Computed values

cubic Y2O3 in Ia-3 was studied in r2SCAN+rVV10, where its bulk modulus equals 152 GPa. As measured, it has a bulk modulus of 146 GPa (powder, equation of state).
CuPS in Pnma was studied in DFT (r2SCAN), where its bulk modulus equals 89 GPa.
Within r2SCAN+rVV10, LaZnPO in P4/nmm is found to have a bulk modulus of 83 GPa.
Within r2SCAN+rVV10, Bi2S in P-3m1 is found to have a bulk modulus of 36 GPa.
Within DFT (r2SCAN), rhombohedral Rh2Te3 in R-3c is found to have a bulk modulus of 105 GPa.
SrBeSi2S6 in I4/mcm was studied in r2SCAN+rVV10, where its bulk modulus equals 38 GPa.
GeO(SeO4) in C2/c was studied in DFT (r2SCAN), where its bulk modulus equals 89 GPa.
orthorhombic AlGeSiTe3Zr3 in Pmn21 was studied in r2SCAN+rVV10, where its bulk modulus equals 93 GPa.